Simulation summary

BiAgRb2Cl6 (P4/mmm, #123), 2 GPa by PET-MAD-S 1.6 (machine-learned potential) → V/N 29.9 Å³/atom
Ti2SrBaO6 (P4/mmm, #123) by PBEsol → V/N 12.1 Å³/atom
TiVW2N2 (C2221), -2% biaxial strain in the (001) plane by PET-OMat-S (machine-learned potential) → V/N 11.6 Å³/atom
fluorite-type MgF2, -2% uniaxial deformation along [110] by rSCAN → V/N 9.7 Å³/atom; vs experimental value: unstrained MgF2 (P42/mnm): volume = 10.88 Å³/atom (diffraction)